Calculated properties

compound	space group	case	theory	remark	result	experiment
BaMg₂S₃ (barium magnesium sulfide)	No. 63	-	PET-OMat-S (machine-learned potential)	without LO-TO splitting	top zone-centre optical mode 461 cm-1	-
Ba₂YInSe₅ (barium yttrium indium selenide)	No. 36	-	r2SCAN	doubtful: it includes the strain energy of another functional's geometry	formation energy per atom -1.92 eV atom⁻¹	-
Pb₃Zr₂O₇ (lead zirconium oxide)	No. 139	under 12 GPa	revPBE	-	orientationally averaged effective hole mass (harmonic average) 0.527 mₑ	-
YFe₆Ga₆ intermetallic	No. 71	keeping the HfFe₆Ga₆ lattice	LDA	-	net spin moment 0.68 μB/atom	unstrained YFe6Ga6 (alloy, I4/mmm): saturation moment per atom = 0.6615 μB (magnetization)
YRbOTe	No. 25	-	HSE06@PBE	-	calculated E_g 0.86 eV	-
Nb₇TaC₄N₄	No. 5	+2.4% biaxial strain parallel to (001)	MACE-MPA-0 (machine-learned potential)	-	strain-induced change in total energy 13.38 meV atom⁻¹; mean in-plane stress σ_∥ (positive = tensile) 7.416 GPa	-
ordered Sn₀.₂₅Si₀.₇₅O₂	No. 143	-	RPBE	doubtful	orientationally averaged effective hole mass (harmonic average) 2.286 mₑ	-
HfZrCrN₃ (hafnium zirconium chromium nitride)	No. 156	-	MACE-MPA-0 (machine-learned potential)	-	B_0 231 GPa	-
ZrCl3	P63/mcm	-1.2% biaxial strain in the (10-10) plane	PBE+D3(BJ)	-	calculated E_g 0.00 eV	-
ZnGeN₂	No. 160	-	HSE06	-	calculated E_g (direct) 0.334 eV	ZnGeN2 (Pna21): band gap = 3.3 eV (approximate value)
WOS	No. 65	ε_[100] = +1%, uniaxial	LAK	-	density of states N(E) averaged over approximately E_F ± 0.2 eV 0.319 states/eV per atom	-
ordered Sr₀.₅Ca₀.₅H₂	No. 31	-	SevenNet-l3i5 (machine-learned potential)	-	lowest ω_opt(Γ) (< 0 if imaginary) 77.65 cm-1	-
SiO2	P6222	-0.8% biaxial strain in the (10-10) plane	HSE06@PBE	-	calculated E_g 7.42 eV	unstrained SiO2 (amorphous, fused silica): band gap = 9.0 eV (298 K)
Sr₂ZrVO₆ (strontium zirconium vanadium oxide)	No. 123	+4.5% biaxial strain parallel to (001)	PET-OMat-S (machine-learned potential)	-	strain-induced change in total energy 45.60 meV atom⁻¹; mean in-plane stress σ_∥ (positive = tensile) 11.04 GPa	-
K₂PO₃F	No. 62	ε_[100] = +1.2%, uniaxial	PBEsol	-	strain-induced change in total energy 0.155 meV atom⁻¹; uniaxial stress σ (positive in tension) 0.473 GPa	-
K₂SbNbO₆	No. 123	-1.6% biaxial strain parallel to (001)	PBEsol	-	ε_zz (z normal to the (001) plane) 0.576 %	-
Mg₃S₂Se	No. 156	under 3 GPa	vdW-DF	-	cell volume per atom 24.1 Å³ per atom	-
PbSn₂Se₃ (lead tin selenide)	No. 164	-	r2SCAN	-	cell volume per atom 28.0 Å³ per atom	-
MgSO	No. 160	+1.6% biaxial strain parallel to (0001)	PBEsol	-	calculated E_g 0.00 eV	-
ordered Hf₀.₅Zr₀.₅O₂	No. 115	-1.6% biaxial strain parallel to (110)	r2SCAN	-	calculated E_g 4.74 eV	-
anti-CdI2-type Ti₂O	-	under 6 GPa	GFN1-xTB (tight binding)	-	density of states N(E) averaged over approximately E_F ± 0.2 eV 1.892 states/eV per atom; mean Fermi speed 0.834 10⁵ m/s	-
CaPtGa intermetallic	No. 62	ε_[100] = +1%, uniaxial	r2SCAN	-	a 7.164 angstrom; b-axis length 4.408 angstrom; cell parameter along the c axis 7.552 angstrom; mass density 8.492 g/cm3; average nearest-neighbor distance 2.724 angstrom; shortest center-to-vertex distance in the Pt coordination polyhedron 2.592 angstrom	CaPtGa (Pnma): a = 7.184, b = 4.429, c = 7.595 Å (diffraction, on the paper's own axes)
Y2V2AlSb	Amm2	-	PBE	not the ground state	net spin moment 0.58 μB/atom	-
FePtNi₆ intermetallic	No. 25	ε_biax = +1.5% in the (001) plane, all other strains zero	LDA	-	net spin moment 0.86 μB/atom	-